Simulation summary

Calculations on tetragonal ZnHgS₂ (I4̄2d) with optB88-vdW yield a formation energy from the elements of -0.6 eV atom⁻¹.
Calculations on tetragonal TaGeP (P4/nmm) with vdW-DF-cx (remark: doubtful: it includes the strain energy of another functional's geometry) yield a formation energy from the elements of -0.5 eV atom⁻¹.
With GGA-PBEsol, we obtain for TaNi2 (Fd-3m) a formation energy from the elements of -0.3 eV atom⁻¹.
Calculations on CuAu-type CuInS₂ with GGA-PBEsol yield a formation energy from the elements of -0.5 eV atom⁻¹. Experimentally, CuInS2 (I-42d) has a formation enthalpy of -222 kJ/mol (give or take 0.034, from 902 to 1,110 K, by Knudsen-cell mass spectrometry).
Calculations on ZnGa3N4 (P-43m) with RPA@r²SCAN yield a formation energy from the elements of -0.3 eV atom⁻¹.
With DFT-LDA, we obtain for orthorhombic TiSi₃O₈ (Pmmm) a formation energy from the elements of -3.1 eV atom⁻¹.
With vdW-DF2, we obtain for Lu4SnN2S (P-6m2) a formation energy from the elements of -1.5 eV atom⁻¹.
Calculations on tetragonal Zr₂Ti₂AsSb (I4mm) with GGA-PBEsol yield a formation energy from the elements of -0.9 eV atom⁻¹.
Calculations on cubic RbKBr₂ (Fm3̄m) with RPA@r²SCAN yield a formation energy from the elements of -2.0 eV atom⁻¹.
Calculations on CdSnN2 (R-3m) with r²SCAN+SOC yield a formation energy from the elements of 0.2 eV atom⁻¹.
With PET-OMat-S (machine-learned potential), we obtain for CaMgLa2 (Pmm2) a formation energy from the elements of 0.0 eV atom⁻¹.
Calculations on orthorhombic MnFeCoSn (Pmmm) with RPA@PBEsol (remark: doubtful: it includes the strain energy of another functional's geometry) yield a formation energy from the elements of 0.0 eV atom⁻¹.
Calculations on rhombohedral In₃GaP₃As (R3m) with optB86b-vdW (remark: doubtful: it includes the strain energy of another functional's geometry) yield a formation energy from the elements of -0.2 eV atom⁻¹.
With RPA@r²SCAN, we obtain for tetragonal Li₂MgZnAs₂ (P4̄m2) (remark: doubtful: it includes the strain energy of another functional's geometry) a formation energy from the elements of -0.7 eV atom⁻¹.
Calculations on rhombohedral Tl₂Ga₂AlSb₅ (R3m) with HSE yield a formation energy from the elements of -0.1 eV atom⁻¹.
With DFT-LDA, we obtain for monoclinic Sr₂Zn₄AlInSi₂ (C2) (remark: doubtful: it includes the strain energy of another functional's geometry) a formation energy from the elements of -0.3 eV atom⁻¹.